Simulation summary

- ordered W₀.₅Mo₀.₅S₁.₇₅Se₀.₂₅ (P3m1, No. 156), -1.5% equibiaxial strain in (0001): HSE06@PBE theoretical smallest valence-to-conduction band gap at the same k-point 2.299 eV
- SnPbSi2O8 (Imm2): r2SCAN meta-GGA (remark: doubtful) theoretical smallest valence-to-conduction band gap at the same k-point 1.889 eV
- Ga2AlN3 (Cc), -1% biaxial strain in the (001) plane: r2SCAN meta-GGA theoretical smallest valence-to-conduction band gap at the same k-point 2.999 eV; vs observed: Ga2AlN3 (alloy, P63mc): band gap = 4.09 eV (film, photoluminescence peak)
- AsB₃PSb (P3m1, No. 156): r2SCAN0 theoretical smallest valence-to-conduction band gap at the same k-point 3.091 eV
- MgO₄Sn₃ (P4mm, No. 99), under 6 GPa: DFT-LDA theoretical smallest valence-to-conduction band gap at the same k-point 1.423 eV
- ordered Sn₀.₁₂₅Si₀.₈₇₅C (P3m1, No. 156), -1.2% equibiaxial strain in (0001): r2SCAN meta-GGA theoretical smallest valence-to-conduction band gap at the same k-point 2.589 eV
- O₆PbSrTi₂ (I4mm, No. 107), uniaxial [100] strain of +1.5%: optB86b-vdW theoretical smallest valence-to-conduction band gap at the same k-point 2.052 eV
- pyrite-type ruthenium disulphide: HSE03 theoretical smallest valence-to-conduction band gap at the same k-point 1.727 eV; vs observed: smallest direct gap = 1.85 eV
- Al4TeSeS2 (P3m1), on the lattice of Ga4TeSeS2: DFT-LDA theoretical smallest valence-to-conduction band gap at the same k-point 1.236 eV
- Hf2N2O (C2/m): HSEsol theoretical smallest valence-to-conduction band gap at the same k-point 3.342 eV
- BInN₂ (Cmm2, No. 35): rev-vdW-DF2 (remark: doubtful: the gap is so narrow that the bands may be crossed or inverted) theoretical smallest valence-to-conduction band gap at the same k-point 0.126 eV
- Cd₃Se₂Te₄Zn₃ (P3m1, No. 156), uniaxial [11̄00] strain of +3%: HSE06@PBE theoretical smallest valence-to-conduction band gap at the same k-point 0.770 eV
- Hf3Si3N8 (R3): DFT (PBEsol) theoretical smallest valence-to-conduction band gap at the same k-point 2.721 eV
- ordered GaP₀.₅As₀.₅ (P3m1, No. 156): HSE06@PBE theoretical smallest valence-to-conduction band gap at the same k-point 1.525 eV; vs observed: GaP0.5As0.5 (alloy, F-43m): smallest direct gap = 2.04 eV (polycrystal, 1e+17 carriers per cm³, 300 K, electroreflectance)
- α-Bi₂O₅Se, -1.5% equibiaxial strain in (100): HSE06 hybrid DFT theoretical smallest valence-to-conduction band gap at the same k-point 4.003 eV
- BaGaLi₃Te₄ (P4̄3m, No. 215), at the lattice parameters of Li₃SrGaTe₄: HSE06 hybrid DFT theoretical smallest valence-to-conduction band gap at the same k-point 2.400 eV